Calculated properties

CHGNet 0.3.0 (machine-learned potential) run on HfMoN2 (P-6m2), biaxial ε_∥ = +1%, (11-20) plane finished: volume = 11 Å3/atom
GGA-PBEsol run on TiTaGeSi3 (C2) finished: lattice parameter a = 4.818 Å, b-axis length = 8.323 Å, lattice parameter c = 4.947 Å, calculated density = 7.389 g/cc, ⟨d_NN⟩ = 2.555 Å, conventional unit cell angle β = 119.1 degrees
PBE0@PBE run on LiNbBr6 (R-3) finished: computed smallest direct gap = 3.333 eV
GGA-PBE run on ZrN (Fm-3m), at the lattice parameters of NbN finished: density of electronic states g(E) within roughly 0.2 eV on either side of the Fermi level = 0.298 states/eV per atom, average Fermi velocity = 11.03 10⁵ m/s, VRH shear modulus G = 196.3 GPa, E_VRH = 506.9 GPa, elastic tensor component C11 = 889.1 GPa, elastic tensor component C12 = 161.6 GPa [lab value: unstrained ZrN (Fm-3m): shear modulus 160 GPa, C11 471 GPa (295 K, neutron scattering), C12 88 GPa (295 K, neutron scattering); unstrained ZrN (fcc, Fm-3m): Young's modulus 510 GPa]
GGA-PBEsol run on GaAl6As5Sb2 (R3m), biaxial ε_∥ = -0.8%, (0001) plane finished: out-of-plane strain normal to (0001) = 0.429 %
GGA-PBE run on L12 HfRh3, at 8 GPa finished: volume = 15 Å3/atom [lab value: HfRh3 (Pm-3m) at ambient pressure: volume 14.96 Å³/atom (diffraction)]
r²SCAN run on In2Y3Al3N8 (Pm) finished: computed smallest direct gap = 1.699 eV
GGA-PBEsol run on ordered Zr0.5Ti0.5Se2 (P-4m2) finished: calculated density = 5.738 g/cc, ⟨d_NN⟩ = 2.613 Å, lattice parameter a = 4.498 Å, lattice parameter c = 6.507 Å, ⟨d_NN⟩ (Se site, 2-fold coordination) = 2.613 Å
WC run on Ag2CuSn (P21/m) finished: computed energy gap = 0.0 eV
GGA-PBE run on ordered Zr0.2Hf0.8N (I4/mmm) finished: E_f = -1.7 eV/atom
PBE+D3(BJ) run on NbSnS3Se (P3m1) finished: volume = 21 Å3/atom
LDA run on GaAl5P3As3 (P3m1) finished: electron effective mass m* = 0.34 m_0
GGA-PBEsol run on RuCo2NiSi4 (R-3m), -1.2% uniaxial strain along [11-20] finished: density of electronic states g(E) within roughly 0.2 eV on either side of the Fermi level = 0.387 states/eV per atom
PET-OMat-S (machine-learned potential) run on ZnCd3Se4 (P-43m) finished: E_f = -0.6 eV/atom
LDA run on W2MoO9 (Cmmm), -4.5% biaxial strain in the (010) plane, other dimensions held finished: strain energy per atom = 113.6 meV atom⁻¹, average in-plane stress (σ_xx + σ_yy)/2 (tensile > 0) = -30.32 GPa
LDA run on GaSb (F-43m), at the lattice parameters of InSb finished: bulk modulus = 19 GPa [lab value: unstrained GaSb (F-43m): bulk modulus 56 GPa (polycrystal, 298 K)]
GGA-PBEsol run on ordered Nb0.5Ta0.5Al5 (R-3) finished: density of electronic states g(E) within roughly 0.4 eV on either side of the Fermi level = 0.304 states/eV per atom
PET-OMat-S (machine-learned potential) run on Pt2Co2SiPd3 (Pm) finished: E_f = -0.1 eV/atom
GGA-PBEsol run on K2TaNbO6 (P4/mmm), +1.8% shear strain between [001] and [100] finished: strain energy per atom = 1.263 meV atom⁻¹, tangential stress = 1.751 GPa
GGA-PBE run on WVS4 (P-6m2), -3% biaxial strain parallel to (0001), zero out-of-plane strain finished: net magnetization = 0.1 Bohr magnetons per atom
PET-MAD-S 1.6+D3(BJ) (machine-learned potential) run on ordered Cd0.8Hg0.2S (Imm2), +3% biaxial strain parallel to (001), zero out-of-plane strain finished: strain energy per atom = 16.90 meV atom⁻¹, average in-plane stress (σ_xx + σ_yy)/2 (tensile > 0) = 3.372 GPa
GGA-PBEsol run on A-type Lu2O3 (P-3m1), biaxial ε_∥ = -1.5%, (0001) plane finished: lowest ω_opt(Γ) (< 0 if imaginary) = 100.5 1/cm
HSE run on MnI2 (C2/m) finished: computed energy gap = 3.3 eV [lab value: MnI2 (P-3m1): band gap 4.4 eV (film, 1 layer, scanning tunnelling microscopy and spectroscopy)]
GFN1-xTB (tight binding) run on ordered Sn0.25Si0.75C (Cm) finished: polycrystalline P-wave velocity = 8.805 km/s, shear sound speed (polycrystalline) = 5.085 km/s, Debye temperature from elastic constants = 739.7 K